DFT results

When CdS (P63mc) is measured, the band gap is 2.58 eV (at 1.3 K). According to r2SCAN+D3(BJ), NaCl-type cadmium sulfide has a calculated E_gap of 0.73 eV. According to GW (G0W0@PBEsol), InGaSSe (Pmn21) (+2% biaxial strain in the (001) plane, other dimensions held) has a calculated E_gap of 2.16 eV. At the HSE level, monoclinic KAuCdS2 (No. 13) (-0.5% uniaxial strain along [100]) shows a calculated E_gap of 2.99 eV. At the HSE level, tetragonal La2Cu2Se5 (No. 84) shows a calculated E_gap of 0.00 eV. According to HSE, cubic carbon diselenide (No. 205) has a calculated E_gap of 3.19 eV. At the HSE level, rhombohedral Pb3SnMgTe5 (No. 160) (-3% uniaxial strain along [11-20], other dimensions held) shows a calculated E_gap of 0.65 eV. According to HSE, LuAg2 (P6/mmm) has a calculated E_gap of 0.00 eV. At the HSE level, H8Co3P2O12 (P21/c) shows a calculated E_gap of 4.73 eV.